First-principles data

rock-salt InN [Fm$\bar{3}$m] / rSCAN / calculated band gap: 0.16 eV; vs measured: InN (P63mc): band gap = 0.7 eV (300 K, direct)
Ti3IrSi4 [Pm], Bi substituting for Si (site 4 of 4), 6.25% Bi / r²SCAN / lattice constant a: 4.969 Å / lattice constant b: 3.835 Å / lattice constant c: 6.276 Å / mean distance from the doped site to its 9 nearest neighbours: 2.898 Å / change in volume per atom: 4.051 %
hcp Mn [P63/mmc], (0001) surface, 4.0 Å film / MEAM (force field) / surface energy: 1.34 J/m2
cubic KVH$_3$ [Pm$\bar{3}$m] / GGA-PBEsol / largest spin moment on one atom: 2.461 μB
cubic Li$_3$Cd [Pm$\bar{3}$m] / GGA-PBE / density: 2.973 g/cm³ / mean distance to the nearest neighbour: 2.974 Å / lattice constant a: 4.206 Å / mean distance from Li to its 12 nearest neighbours: 2.974 Å / mean distance from Cd to its 12 nearest neighbours: 2.974 Å
tetragonal TiMoN [I4$_1$md], (110) surface, 5.9 Å slab / GGA-PBEsol / mean distance to the nearest neighbour: 1.961 Å / distance between the film's outermost nuclei: 4.472 Å / shortest distance between two atoms: 1.861 Å
orthorhombic Ta$_3$Mn$_3$Sb$_2$ [Pmm2], neutral antisite Mn on the Sb sublattice (site 1 of 2), 32-atom simulation cell, with respect to the elemental phases / GGA-PBE / formation energy: 0.12 eV
CdI2-type MgBr$_2$, substitutional Se on the Br site, -0.5% biaxial strain in the (0001) plane, 1/18 doping / PBE+D3(BJ) / substitution energy: 2.82 eV
Mo, Mn at a substitutional site, sublattice concentration 1/32 / GGA-PBE / lattice constant a: 3.157 Å / mean distance from the doped site to its 8 nearest neighbours: 2.736 Å / change in volume per atom: -0.590 %
orthorhombic CsAlBr$_4$ [Pnma] / r²SCAN (remark: doubtful: it includes the strain energy of another functional's geometry) / formation energy: -1.77 eV/atom
cubic PdFe$_3$ [Fm$\bar{3}$m], (110) surface, 8.3 Å slab / GGA-PBE / net magnetic moment: 2.22 μB/atom
NbWTe4 [Cm], sheet, 1 layer / PBE+D3(BJ) / density of states within about 0.2 eV of the Fermi level: 0.658 states/eV per atom
tetragonal Pt$_2$CuAl [P4/mmm], substitutional Sn on the Al site, doped with 25% tin / GGA-PBE / lattice constant a: 4.007 Å / lattice constant c: 3.630 Å / mean distance from the doped site to its 12 nearest neighbours: 2.792 Å / change in volume per atom: 3.342 %
monoclinic ordered AlP$_{0.75}$Sb$_{0.25}$ [Cm] / PET-OMat-S (machine-learned potential) / formation energy: -0.46 eV/atom
cubic Ba$_2$YTaO$_6$, (110) surface, 6.0 Å slab / r²SCAN / electron affinity: 2.51 eV
ScInAl2O6 [R3] / GGA-PBEsol / lattice constant a: 5.120 Å / lattice constant c: 13.57 Å
orthorhombic GaAl$_2$Bi$_3$ [Imm2], (010) surface, 6.7 Å slab / GGA-PBEsol / surface energy: 0.51 J/m2
SnSiO4 [Cmmm] / PBE0 / calculated widest gap near the Fermi level: 4.902 eV / calculated gap between filled and empty levels: 4.902 eV
Na2LiAlF6 [Fm-3m] / SevenNet-0 (machine-learned potential) / formation energy: -3.12 eV/atom
WO3 [Pmmn], Nb substituting for W, under -1% of biaxial strain in the (100) plane, 1 in 8 / r²SCAN (remark: doubtful: the moment doesn't fit the electron count, so bands are partly filled on this k-mesh) / net spin moment of the cell: 0.807 μB / largest spin moment on one atom: 0.058 μB
monoclinic InAl$_2$AsBi$_2$ [Cm], (010) surface, 8.9 Å slab / SevenNet-0 (machine-learned potential) / surface energy: 0.34 J/m2
trigonal AgInSn [P3m1], (11$\bar{2}$0) surface, 5.2 Å slab / GGA-PBEsol / surface energy: 0.55 J/m2
A15 Cr$_3$Si, substitutional Al on the Si site, sublattice concentration 1/8 / GGA-PBE / density of states within about 0.4 eV of the Fermi level: 0.708 states/eV per atom
rhombohedral MgSnAs$_2$ [R3m], (11$\bar{2}$0) surface, 8.7 Å slab / GGA-PBE / electron affinity: 4.52 eV
SnZnSeTe [R3m], neutral Se vacancy, 28-atom cell / PBE+D3(BJ) / mean outward shift of the defect site's first shell of neighbours: -0.202 Å / largest shift of a host atom: 0.229 Å
trigonal AuScSSe [P3m1], nanosheet, layer number N = 1 / LDA (remark: doubtful) / electron affinity: 5.17 eV
monoclinic In$_3$Ga$_3$Se$_5$Te [Cm], nanosheet, 2L / r2SCAN+D3(BJ) (remark: doubtful) / electron affinity: 3.90 eV
monoclinic Bi$_2$Sb$_4$Se$_6$Te$_3$ [C2/m] / PBEsol+D3(BJ) / calculated band gap: 0.26 eV
2H-TaS2 [P63/mmc] / optB86b-vdW (remark: doubtful: it includes the strain energy of another functional's geometry) / formation energy: -1.22 eV/atom; vs measured: formation enthalpy = -354 kJ/mol (powder, Kubaschewski's thermochemical tables)
beta-HgS [F-43m] / PET-OMat-S (machine-learned potential) / volume: 27.0 Å³/atom; vs measured: volume = 25.05 Å³/atom (diffraction)
PtGeO3 [Cc], (010) surface, 17.6 Å film / r²SCAN / calculated smallest direct gap: 0.720 eV
orthorhombic ordered Hf$_{0.75}$Ti$_{0.25}$C [Cmmm], substitutional Mn on the Ti site, sublattice concentration 1/4 / GGA-PBEsol / lattice constant a: 6.400 Å / lattice constant b: 9.052 Å / lattice constant c: 3.209 Å / mean distance from the doped site to its 6 nearest neighbours: 2.210 Å / change in volume per atom: -0.651 %